Computed values

Compound & Symmetry & System & Theory & Remark & Result & lab value \\
\hline
GeS$_2$ & Fdd2, #43 & ε_[010] = +1.6%, uniaxial & r²SCAN & - & atomic volume 28.3 Å³/atom & unstrained GeS2 (Fdd2): volume = 24.82 Å³/atom (diffraction) \\
Ti2In & Cmcm & -2.25% biaxial strain in the (001) plane, other dimensions held & PBEsol & - & lowest ω$_{opt}$(Γ) (< 0 if imaginary) 27.98 1/cm & - \\
W$_2$N & P6$_3$/mmc, #194 & +1.5% (10$\bar{1}$0) biaxial strain & LDA & - & average DOS within approximately ±0.2 eV of the Fermi level 0.587 states/eV per atom; strain energy 9.552 meV atom⁻¹; avg. in-plane stress (+ = tension) 8.673 GPa & - \\
MgMoSe$_4$ & C2/c, #15 & - & optB88-vdW & - & average DOS within approximately ±0.4 eV of the Fermi level 0.383 states/eV per atom & - \\
SrGeP$_2$O$_8$ & C2/m, #12 & - & LDA & - & atomic volume 11.6 Å³/atom & SrGeP2O8 (C2/c): volume = 12.17 Å³/atom (293 K, diffraction) \\
Sr$_3$Ca$_3$CoCu$_2$Al$_3$ & Cm, #8 & under 2 GPa pressure & PET-OMat-S (machine-learned potential) & without LO-TO splitting & highest optical phonon frequency at Γ 318 1/cm & - \\
K$_2$TiTeO$_6$ & Fm$\bar{3}$m, #225 & in the unit cell of K$_2$HfTeO$_6$ & LDA+U & doubtful & static dielectric constant 75.9 & - \\
Ti4Pt4In2BiSb & I-4 & +3% uniaxial strain along [110] & r²SCAN & - & atomic volume 20.4 Å³/atom & - \\
SrCa$_3$Mg$_6$Ga$_2$ & R3m, #160 & - & PET-OMat-S (machine-learned potential) & - & ΔE$_f$ -0.17 eV atom⁻¹ & - \\
TiTa$_4$ & R$\bar{3}$m, #166 & -3.6% (0001) biaxial strain & LDA & - & average DOS within approximately ±0.2 eV of the Fermi level 1.559 states/eV per atom; strain energy 37.79 meV atom⁻¹; avg. in-plane stress (+ = tension) -9.751 GPa & - \\
CuSbSe & Pmn21 & - & LDA & - & atomic volume 20.5 Å³/atom & - \\
ScGaAlN$_3$ & Imm2, #44 & - & HSE06 & - & calculated VBM–CBM gap 2.97 eV & - \\
CaZrCo2 & P4/mmm & - & PBEsol+SOC & - & maximum site-projected spin moment 0.471 μB; largest single-atom μ$_{orb}$ (magnitude) 0.026 μB & - \\
NbPdPt & Imm2 & on the lattice of NbCoPd & HSE06 & doubtful: differences from other cells or methods may come from unequal k-meshes, smearings or other settings; without LO-TO splitting & highest optical phonon frequency at Γ 229 1/cm & - \\
Ag$_2$In$_2$Te$_3$Se & C2, #5 & - & r²SCAN & - & ΔE$_f$ -0.41 eV atom⁻¹ & - \\
Mn$_2$GeSe$_4$ & Cmmm, #65 & - & PBEsol & not the ground state & calculated VBM–CBM gap 0.00 eV & - \\
InB$_3$Sb$_2$As$_2$ & Cm, #8 & - & r²SCAN & - & density ρ 5.856 g/cm³; average nearest-neighbour interatomic distance 2.211 Å; unit cell dimension a 12.34 Å; lattice constant b 3.587 Å; unit-cell edge length c 7.010 Å; cell angle beta (conventional cell) 98.97 deg & - \\
Sr4SbTe2Cl & I4/mmm & +2.4% biaxial strain in the (100) plane, other dimensions held & r2SCAN50 & - & calculated VBM–CBM gap 3.94 eV & - \\
Li2Mg2SbBi & P4mm & - & r²SCAN & - & electron effective mass m* 0.74 mₑ & - \\
Ti$_4$NiPd & Cmmm, #65 & - & HSE06 & without LO-TO splitting & highest optical phonon frequency at Γ 335 1/cm & - \\
Mg$_2$Sn$_2$Se$_3$Te & Cm, #8 & -2% (100) biaxial strain & PBEsol & - & lowest ω$_{opt}$(Γ) (< 0 if imaginary) 66.09 1/cm & - \\
Mg2Al2S3Te2 & P-3m1 & - & r2SCAN+D3(BJ) & without LO-TO splitting & highest optical phonon frequency at Γ 576 1/cm & - \\
CaZrHf$_2$O$_7$ & C2, #5 & - & vdW-DF-C09 & - & calculated smallest valence-to-conduction band gap at the same k-point 4.702 eV & - \\
InGa$_2$N$_2$As & Imm2, #44 & - & PBEsol & - & lowest ω$_{opt}$(Γ) (< 0 if imaginary) 74.96 1/cm & - \\
KTaAs$_2$ & I$\bar{4}$2d, #122 & +1.6% (001) biaxial strain & r²SCAN & - & lowest ω$_{opt}$(Γ) (< 0 if imaginary) 25.61 1/cm & - \\
In4P3Sb & R3m & on the lattice of In4P3As & HSE06 & - & calculated smallest valence-to-conduction band gap at the same k-point 0.180 eV & - \\
NiCN2 & P-6m2 & - & r²SCAN & - & highest phonon frequency at q = 0 for the cell used in the calculation 2205 1/cm; maximum site-projected spin moment 1.547 μB & - \\
AuAgBr$_6$ & P312, #149 & - & PBEsol & - & ΔE$_f$ -0.21 eV atom⁻¹ & - \\
Zr$_2$Ti$_2$Ru & R$\bar{3}$m, #166 & - & SCAN+rVV10 & - & average DOS within approximately ±0.2 eV of the Fermi level 0.701 states/eV per atom & - \\
Lu$_2$NSeF & C2/m, #12 & - & PBEsol & - & bulk modulus 81 GPa & - \\
Ba$_2$MgAlBO$_6$ & R3m, #160 & - & r2SCAN+D4 & - & mean clamped-ion dielectric constant 3.393; long-wavelength refractive index n$_∞$ averaged over polarisation directions 1.842; double refraction (n$_e$ − n$_o$) -0.041 & - \\
GaAlNP & P3m1, #156 & - & r²SCAN & - & lowest ω$_{opt}$(Γ) (< 0 if imaginary) 117.4 1/cm & - \\